Simulation summary

According to DFT-PBEsol, PtSrZn2 in No. 160 (remark: without LO-TO splitting) has a highest optical phonon frequency at Γ of 216 cm-1. At the DFT-r2SCAN level, GaOSc3 in No. 221 (at the lattice parameters of Sc3FeO) (remark: without LO-TO splitting) shows a highest optical phonon frequency at Γ of 508 cm-1. At the DFT-r2SCAN level, AlLiMg2Te4 in No. 121 (pressure: 1.5 GPa) (remark: without LO-TO splitting) shows a highest optical phonon frequency at Γ of 335 cm-1. At the DFT-PBEsol level, Br2Cl4Cs2Ti in No. 12 (at the lattice parameters of Cs2HfCl4Br2) (remark: without LO-TO splitting) shows a highest optical phonon frequency at Γ of 322 cm-1. According to PET-OMAD-S (machine-learned potential), LiPRuZr in No. 216 (remark: without LO-TO splitting) has a highest optical phonon frequency at Γ of 404 cm-1. According to DFT-HSE06, LiNiSiY in No. 216 (remark: without LO-TO splitting) has a highest optical phonon frequency at Γ of 399 cm-1. At the DFT-r2SCAN level, Mg7S2Se2Te3 in No. 12 (remark: without LO-TO splitting) shows a highest optical phonon frequency at Γ of 304 cm-1. According to DFT-HSE06, MgCd2Zn2S5 in Imm2 (+1% biaxial strain in the (001) plane) (remark: without LO-TO splitting) has a highest optical phonon frequency at Γ of 380 cm-1. At the rev-vdW-DF2 level, PtS2SnTe2 in No. 156 (remark: without LO-TO splitting) shows a highest optical phonon frequency at Γ of 267 cm-1. According to PET-MAD-S 1.6 (machine-learned potential), AgZr3 in No. 139 (remark: without LO-TO splitting) has a highest optical phonon frequency at Γ of 198 cm-1. At the DFT-r2SCAN level, CoMn3 in No. 221 (remark: doubtful; without LO-TO splitting) shows a highest optical phonon frequency at Γ of 229 cm-1. According to DFT-PBEsol, ordered Mg0.5Hg0.5BeTe2 in No. 156 (remark: without LO-TO splitting) has a highest optical phonon frequency at Γ of 480 cm-1. According to HSEsol, AlGeNi in No. 216 (ε = +2.4% along [110], all other strain components zero) (remark: without LO-TO splitting) has a highest optical phonon frequency at Γ of 292 cm-1. At the DFT-r2SCAN level, CaNa2SSnTe3 in No. 8 (ε_biax = +1% in the (100) plane) (remark: without LO-TO splitting) shows a highest optical phonon frequency at Γ of 312 cm-1. According to DFT-r2SCAN, Ag2CaS4Sn in No. 121 (remark: without LO-TO splitting) has a highest optical phonon frequency at Γ of 344 cm-1. According to MACE-MPA-0 (machine-learned potential), Cu2CdGeSe3Te in Cm (+1% uniaxial strain along [010], other dimensions held) (remark: without LO-TO splitting) has a highest optical phonon frequency at Γ of 221 cm-1. At the DFT-r2SCAN level, Al4NP2Sb in No. 115 (ε_biax = -1.6% in the (110) plane) (remark: without LO-TO splitting) shows a highest optical phonon frequency at Γ of 503 cm-1. According to DFT-r2SCAN, ordered Mg0.125Cd0.5Hg0.375Se in No. 156 (remark: without LO-TO splitting) has a highest optical phonon frequency at Γ of 292 cm-1. At the DFT-PBEsol level, Al2BGaSb4 in No. 25 (remark: without LO-TO splitting) shows a highest optical phonon frequency at Γ of 507 cm-1. According to SevenNet-l3i5 (machine-learned potential), BiLaO6Ti in No. 149 (at the lattice parameters of LaZrBiO6) (remark: without LO-TO splitting) has a highest optical phonon frequency at Γ of 573 cm-1. Measurements on unstrained MgAl2O4 (cubic spinel, Fd-3m) find a highest zone-centre phonon of 768 cm⁻¹ (single crystal, confocal Raman). According to DFT-PBEsol, magnesium aluminate spinel (uniaxial strain ε = +1.6% along [110]) (remark: without LO-TO splitting) has a highest optical phonon frequency at Γ of 740 cm-1. According to r²SCAN+rVV10, Hf2S6Sn in No. 164 (remark: without LO-TO splitting) has a highest optical phonon frequency at Γ of 363 cm-1. According to GAM, AgBrK2O in No. 123 (at the lattice parameters of K2NaOBr) (remark: without LO-TO splitting) has a highest optical phonon frequency at Γ of 321 cm-1. According to DFT-PBEsol, Ge5Sn in No. 44 (remark: without LO-TO splitting) has a highest optical phonon frequency at Γ of 277 cm-1.